{"compound": "stannite-type Cu2ZnGeSe4", "method": "SCAN", "average volume per atom [A^3/atom]": 21.6, "observed": "volume = 21.73 Å³/atom (diffraction)"}
{"compound": "Mg2Co3Ga", "space_group": "R-3m", "method": "MS-PBEl", "density of electronic states g(E) within roughly 0.2 eV on either side of the Fermi level [states/eV per atom]": 0.325, "spin polarization near the Fermi level [%]": -2.23, "largest single-site spin moment (m_max) [μ_B]": 1.506}
{"compound": "Pt7Al", "space_group": "Fm-3m", "system": "uniaxial strain ∥ [111]: +3%, transverse dimensions constant", "method": "PBEsol", "strain energy [meV/atom]": 14.77, "longitudinal stress in uniaxial tension (+) or compression (−) [GPa]": 10.19}
{"compound": "CmPd3", "space_group": "Pm-3m", "method": "r2SCAN", "formation energy per atom [eV/atom]": -0.87}